Formula	Space group	Case	experimental value	Theory	Remark	Ionization potential [eV]
silver thioaluminate	P3m1	(11-20) facet, 15.7 Å thin film	-	PBE+D3	-	5.75
Sc2InGaO6 (scandium indium gallium oxide)	P-3m1	(10-10) facet, 11.7 Å thin film	-	PBEsol	-	5.41
AlAsGaN	P3m1	(11-20) facet, 5.3 Å thin film	-	PBE	-	5.02
TaWN2 (tantalum tungsten nitride)	P3m1	(11-20) facet, 6.1 Å thin film	-	PBEsol	-	3.96
Na2MnCl4 (sodium manganese chloride)	Pbam	(010) facet, 17.6 Å thin film	-	revPBE	-	5.11
rutile HfO2	P42/mnm	(001) surface, 8.1 Å film	-	HSEsol	-	6.39
NaBaP (sodium barium phosphide)	P-62m	(10-10) facet, 6.8 Å thin film	-	B3LYP	-	2.92
wurtzite aluminium nitride	P6_3mc	(10-10) facet, 16.2 Å thin film	AlN (P63mc): ionisation energy = 9.5 eV (air-exposed epitaxial film, unchanged after sputter and anneal, synchrotron ARUPS)	r2SCAN	-	5.81
KInS2 (potassium indium sulfide)	R-3m	(11-20) facet, 5.9 Å thin film	-	PBEsol	-	4.44
gray tin (elemental tin)	-	(111) facet, H-capped slab of thickness 11.3 Å	-	PBEsol	-	4.55
AgCuIn2S4 (silver copper indium sulfide)	I-4	(100) facet, 14.0 Å thin film	-	PBEsol	-	5.12
ordered K0.5Rb0.5Au	Fm-3m	(110) facet, 11.6 Å thin film	-	PBE+D3	-	2.11
4H-germanium	-	(0001) facet, H-capped slab of thickness 6.6 Å	-	HSE06	-	4.96
ordered Sc0.6Ga0.4N	I4/mmm	(110) facet, 8.8 Å thin film	-	LDA	-	4.29
β-gallium monoselenide	-	2D sheet, thickness of 2 layers	GaSe (P-6m2): ionisation energy = 5.4 eV (ultraviolet photoemission in ultrahigh vacuum)	r²SCAN+D3(BJ)	-	5.77
Al2Ga4SSe5	-	2D sheet	-	SCAN	doubtful	6.24
BrI5SnZn	-	2D sheet	-	rSCAN	doubtful	6.40
ordered Ge0.5Si0.5O2	P2_12_12	(010) facet, 7.0 Å thin film	-	PBEsol	-	7.26
bismuth oxysulphide	I4/mmm	(100) facet, 7.6 Å thin film	-	SCAN	-	5.15
Cd2HgS2Se	P3m1	(11-20) facet, 4.3 Å thin film	-	WC	-	5.82
GaInSSe	P3m1	2D sheet, thickness of 2 layers	-	LDA	doubtful	5.69
rubidium fluoride	Fm-3m	(001) facet, 13.7 Å thin film	-	HSE06@PBE	-	7.44
Bi2Te3	R-3m	sheet, 2 layers	Bi2Te3 (R-3m): ionisation energy = 5.3 eV (photoemission threshold)	revPBE+D3(BJ)	-	4.70
zincblende cadmium monosulfide	-	(110) facet, 12.4 Å thin film	CdS (phase not stated): ionisation energy = 6.7 eV (single crystal, (110) face, 1x1 surface)	PBEsol	-	5.99
ordered In0.5Al0.5As	P3m1	(11-20) facet, 8.3 Å thin film	-	MS2	-	5.44
CsGaSe3	P21/c	(010) surface, 12.8 Å film	-	PBEsol	-	4.34
magnesium metasilicate	C2/m	(100) facet, 20.7 Å thin film	-	LDA	-	6.78
Y2O3	R-3c	(0001) surface, 5.1 Å film	-	r²SCAN+rVV10	-	3.53
orthorhombic zinc germanium dinitride	-	(100) facet, 8.2 Å thin film	-	PBEsol	-	5.58
alpha-cristobalite SiO2	P41212	(100) surface, 10.1 Å film	SiO2 (amorphous): ionisation energy = 9.4 eV	HSE06@PBE	-	8.38
In2AlP3 (indium aluminum phosphide)	P-3m1	(10-10) facet, 6.6 Å thin film	-	r2SCAN	-	4.48
cuprite red copper oxide	-	(111) facet, 4.9 Å thin film	ionisation energy = 5.78 eV ((111) face, 90 K, 6 eV laser photoemission)	LDA	-	5.56